Simulation summary

Sr3NiBi2O9 in P-3m1, No. 164; DFT-HSE06; volume 13.6 Å³ per atom
α-PbO2-type GeO2; DFT-PBEsol; volume 9.2 Å³ per atom; vs measured: GeO2 (P42/mnm): volume = 9.26 Å³/atom (diffraction)
ordered Sn0.6Si0.4 in R-3m, No. 166, -2% biaxial strain in the (0001) plane; vdW-DF-C09; volume 28.4 Å³ per atom
cubic Ba2BiTaO6 in Fm-3m; DFT-PBEsol; volume 15.8 Å³ per atom
BaIrF6 in R-3m, No. 166, -1.5% uniaxial strain along [11-20]; DFT-r2SCAN; volume 14.6 Å³ per atom; vs measured: unstrained BaIrF6 (R-3): volume = 14.38 Å³/atom (293 K, diffraction)
Hf3Ta4TiSi4 in Amm2, No. 38, -2% biaxial strain in the (001) plane; DFT-PBEsol; volume 16.0 Å³ per atom
SnGeSi6 in P1; PET-OMat-S (machine-learned potential); volume 22.4 Å³ per atom
Ga3N2P in R3, No. 146; DFT-r2SCAN; volume 14.1 Å³ per atom